Task: estimate the DFT (LDA) result for cubic CdMn3N (Pm-3m, #221) (at the lattice parameters of Mn3ZnN).
Answer: computed VBM–CBM gap 0.00 eV

Q: What does r²SCAN+D3(BJ) give for CdI2-type hafnium disulfide (uniaxial strain ε = +2% along [1-100])?
A: The V/N is 22.5 Å³/atom.

Q: What does PBEsol+SOC give for TaCo2Al (Fm-3m)?
A: The near-Fermi-level density of states (DOS, window half-width ≈ 0.2 eV) is 0.464 states/eV per atom, the largest on-site spin moment is 0.971 Bohr magnetons and the magnitude of the largest atomic orbital magnetic moment is 0.055 Bohr magnetons.
In the lab, it shows an ordered moment of 0.75 μB (for Co).

Task: estimate the DFT (r2SCAN) result for monoclinic NbCuO3 (C2/m, #12) (+3% (100) biaxial strain).
Answer: unit-cell parameter a 9.422 angstrom, lattice parameter b 8.806 angstrom, unit-cell parameter c 6.948 angstrom, mass density 4.716 g/cm3, average nearest-neighbor distance 1.844 angstrom and shortest O–X distance (X in the first shell) 1.791 angstrom
As measured, NbCuO3 (C2/m) has a = 9.499, b = 8.439, c = 6.768 Å (powder X-ray diffraction, on the paper's own axes).

Task: estimate the DFT (r2SCAN) result for orthorhombic MgPt3 (Cmmm, #65).
Answer: electron-phonon resistivity at 300 K 7.0 μΩ·cm

Q: What does DFT (r2SCAN) give for orthorhombic BiSbIn2O6 (Pmn21, #31) (uniaxial strain ε = +2% along [001])?
A: The lowest zone-center optical phonon frequency (negative if imaginary) is 73.81 cm⁻¹, the relative permittivity ε_r (electronic contribution, averaged over directions) is 5.555 and the long-wavelength index of refraction (isotropic average) is 2.357.

Q: What does DFT (r2SCAN) give for tetragonal Mo5V3 (P4/mmm, #123)?
A: The unit-cell parameter a is 3.083 angstrom, the unit-cell parameter c is 12.32 angstrom, the mass density is 8.968 g/cm3, the average nearest-neighbor distance is 2.664 angstrom, the shortest V–X distance (X in the first shell) is 2.655 angstrom and the maximum distance from V to its first-shell neighbors is 2.673 angstrom.

Task: estimate the hybrid DFT (HSE06) result for tetragonal Pd3Sc2Mg (P4/mmm, #123) (at a pressure of 2.5 GPa).
Answer: V/N 17.0 Å³/atom

Q: What does DFT (r2SCAN) give for SrCaRh4Sn4 (Cmmm) (-1.5% uniaxial strain along [001])?
A: The maximum distance from Sn to its first-shell neighbors is 2.959 angstrom and the average lateral strain is 0.424 %.

Q: What does hybrid DFT (HSE06) give for tetragonal MnSrCs2I2Br4 (I4/mmm, #139) (remark: without LO-TO splitting)?
A: The highest Γ-point phonon frequency is 158 cm⁻¹.

Q: What does PET-OMat-S (machine-learned potential) give for orthorhombic TaRhO4 (Cmmm, #65)?
A: The V/N is 11.4 Å³/atom.

Task: estimate the DFT (r2SCAN) result for monoclinic Si2GeSn (Cm, #8) (uniaxial strain ε = -1% along [010]).
Answer: energy relative to the unstrained structure 0.912 meV atom⁻¹ and stress along the uniaxial loading direction (positive for tension) -1.194 GPa

Q: What does BLYP give for orthorhombic Cd2SrO3 (Cmmm, #65)?
A: The heat of formation is -1.62 eV/atom.

Task: estimate the DFT (r2SCAN) result for hexagonal AgYSi (P-62m, #189).
Answer: near-Fermi-level density of states (DOS, window half-width ≈ 0.2 eV) 0.127 states/eV per atom

Task: estimate the DFT-PBEsol result for CsHgBrCl2 (P21/m).
Answer: m_e* 0.66 m₀

Q: What does r²SCAN-L give for hexagonal AuSrSi (P63/mmc, #194)?
A: The V/N is 24.7 Å³/atom.

Q: What does SevenNet-l3i5 (machine-learned potential) give for ReO3-type tungsten trioxide?
A: The lowest zone-center optical phonon frequency (negative if imaginary) is -107.1 cm⁻¹.

Q: What does DFT-PBEsol give for hexagonal Pd2Ge (P-62m, #189) (-3% biaxial strain in (0001), no Poisson relaxation) (remark: without LO-TO splitting)?
A: The highest Γ-point phonon frequency is 286 cm⁻¹.

Task: estimate the DFT (r2SCAN) result for tetragonal BiNbO4 (bismuth niobate) (I41/amd, #141) (remark: doubtful: two programs disagree under PBEsol).
Answer: heat of formation -2.23 eV/atom

Q: What does DFT-PBEsol give for orthorhombic LiKTe (Pnma, #62)?
A: The ε(0) is 9.4.

Q: What does hybrid DFT (HSE06) give for hexagonal GaHf2O (P63/mmc, #194)?
A: The lowest zone-center optical phonon frequency (negative if imaginary) is 59.74 cm⁻¹.

Q: What does DFT-PBEsol give for MnGaGe (P4/nmm)?
A: The lowest zone-center optical phonon frequency (negative if imaginary) is 100.1 cm⁻¹.

Task: estimate the PET-OMat-S+D3(BJ) (machine-learned potential) result for In2Al3GaAs4P2 (Cm) (remark: without LO-TO splitting).
Answer: highest Γ-point phonon frequency 386 cm⁻¹

Task: estimate the BEEF-vdW result for orthorhombic AgCu2Sr2 (Immm, #71) (remark: doubtful: it includes the strain energy of another functional's geometry).
Answer: heat of formation -0.13 eV/atom